YAu2 [I4/mmm] by MACE-MPA-0 (a learned potential that was trained on PBE), at its own relaxed structure and not DFT's => average volume per atom 21.5 Å³/atom
schreibersite (triiron phosphide) by revPBE => magnetic moment per atom 1.48 μB/atom [lab value: saturation moment per atom 1.35 μB]
sillenite Bi$_{12}$GeO$_{20}$ by revPBE => C$_{33}$ 86.3 GPa, C$_{44}$ 14.5 GPa, C$_{66}$ 14.5 GPa [lab value: C44 25.52 GPa (single crystal)]
AlB2-type terbium diboride by BEEF-vdW => average volume per atom 12.3 Å³/atom [lab value: volume 12.20 Å³/atom (diffraction)]
BaCuSeF [P4/nmm, No. 129] by MS2 => a 4.196 Å, unit cell dimension c 9.123 Å [lab value: a = 4.239, c = 9.122 Å]
Cu2Sb-type dimanganese antimonide by r2SCAN0 => a 4.347 Å, unit cell dimension c 6.605 Å [lab value: a = 4.09, c = 6.57 Å (C38 type)]
vacancy-ordered double perovskite cesium hexaiodotellurate by RPBE => average volume per atom 57.9 Å³/atom
Heusler Ni$_{2}$TaAl by PBE+D3 => formation energy -0.48 eV/atom
Ba2ZrS4 [I4/mmm] by HSEsol => calculated electronic band gap 1.25 eV
dolomite calcium magnesium carbonate by GGA-PBEsol => ε$_{inf}$ 2.82
C16 Zr$_{2}$Ni by BLYP => C$_{33}$ 138 GPa, C$_{44}$ 18.3 GPa, C$_{66}$ 2.6 GPa [lab value: C33 147 GPa (CuAl2 (C16) type), C44 24 GPa (CuAl2 (C16) type), C66 9.66 GPa (single crystal, 293 K)]
perovskite potassium copper trifluoride [I4/mcm, No. 140] by MS2 (remark: without LO-TO splitting) => highest phonon wavenumber at q = 0 (without LO–TO splitting) 502 cm⁻¹
CaF2 [Fm-3m] by revPBE+D3 => average volume per atom 13.9 Å³/atom [lab value: volume 13.59 Å³/atom (298 K, diffraction)]
zinc diarsenide [P2$_{1}$/c, No. 14] by r2SCAN+D3 => average volume per atom 22.8 Å³/atom [lab value: volume 23.29 Å³/atom (diffraction)]
vacancy-ordered double perovskite rubidium hexabromotellurate [Fm-3m, No. 225] by LDA => average volume per atom 31.5 Å³/atom
langasite-type catangasite by optB88-vdW => a 8.146 Å, unit cell dimension c 5.004 Å [lab value: a = 8.098, c = 4.977 Å (single crystal, 100 K, single-crystal X-ray diffraction)]
rock-salt vanadium mononitride [Fm-3m, No. 225] by HSE06+D3 => formation energy -1.39 eV/atom [lab value: formation enthalpy -217.3 kJ/mol (B1)]
post-perovskite calcium iridate by B3LYP => average volume per atom 11.6 Å³/atom [lab value: volume 11.34 Å³/atom (298 K, diffraction)]
Cs$_{2}$ZnGe$_{3}$Se$_{8}$ [P2$_{1}$2$_{1}$2$_{1}$, No. 19] by revPBE (remark: it relaxed far from the starting structure) => a 7.852 Å, cell parameter along the b axis 14.895 Å, unit cell dimension c 18.285 Å [lab value: a = 7.576, b = 12.619, c = 17.654 Å (293 K, diffraction, on the paper's own axes)]
Eu$_{2}$ZnGe$_{2}$OS$_{6}$ [P-42$_{1}$m, No. 113] by r²SCAN => a 9.369 Å, unit cell dimension c 6.147 Å [lab value: a = 9.397, c = 6.159 Å (powder XRD)]
zinc-blende mercuric selenide by OFR2 => bulk elastic modulus 51 GPa [lab value: bulk modulus 51.7 GPa (zincblende)]
orthorhombic dicalcium germanide by LAK => a 7.667 Å, cell parameter along the b axis 4.858 Å, unit cell dimension c 9.053 Å [lab value: a = 7.734, b = 4.834, c = 9.069 Å (diffraction, on the paper's own axes)]
potassium wolframate [C2/m, No. 12] by optB86b-vdW => a 12.353 Å, cell parameter along the b axis 6.070 Å, unit cell dimension c 7.527 Å, lattice angle β 115.58 degrees [lab value: a = 12.39, b = 6.105, c = 7.56 Å (crystal structure determination, on the paper's own axes)]
CeCoIn$_{5}$ [P4/mmm, No. 123] by revPBE => shear modulus of a randomly oriented polycrystal 36.9 GPa, tensile modulus (isotropic) 91.8 GPa, aggregate Poisson's ratio 0.245, C$_{11}$ 111 GPa, C$_{12}$ 32.2 GPa, C$_{13}$ 36.0 GPa
NbIr [P4/mmm, No. 123] by BEEF-vdW => average volume per atom 16.2 Å³/atom [lab value: volume 15.68 Å³/atom (diffraction)]
B20 PdGa by r2SCANh => average volume per atom 14.6 Å³/atom [lab value: volume 14.68 Å³/atom (295 K, diffraction)]
Nowotny–Juza LiCdP by vdW-DF2 => formation energy -0.50 eV/atom
Nb$_{3}$Se$_{5}$Cl$_{7}$ [P2$_{1}$/m, No. 11] by optB88-vdW => calculated electronic band gap 0.89 eV [lab value: band gap 1.49 eV (monoclinic, 300 K)]
scheelite-type sodium periodate by HSE06+D3 => low-frequency dielectric constant 7.9 [lab value: static permittivity 6.3 (scheelite structure, polycrystal, 298 K)]
KTP-type rubidium titanyl arsenate by HSE06+D3 => a 13.144 Å, cell parameter along the b axis 6.633 Å, unit cell dimension c 10.650 Å [lab value: a = 13.26, b = 6.677, c = 10.766 Å (295 K, diffraction, on the paper's own axes)]
gadolinium vanadate [I4$_{1}$/amd, No. 141] by optB86b-vdW => bulk elastic modulus 129 GPa [lab value: bulk modulus 114.6 GPa (powder, ultrasonic measurements)]
LaCu$_{2}$ [P6/mmm, No. 191] by HSE06+D3 => average volume per atom 19.5 Å³/atom [lab value: volume 20.76 Å³/atom (diffraction)]